| Formula | Space group | System | Method | Volume [A^3/atom] | expt. |
|---|---|---|---|---|---|
| YScTa2O8 | P2 | +0.75% uniaxial strain along [100] | DFT (LDA) | 11.5 | - |
| cementite-type Pd3P | - | -1.6% uniaxial strain parallel to [010] | PET-OMAD-S (machine-learned potential) | 14.1 | unstrained Pd3P (Pnma): volume = 14.35 Å³/atom (diffraction) |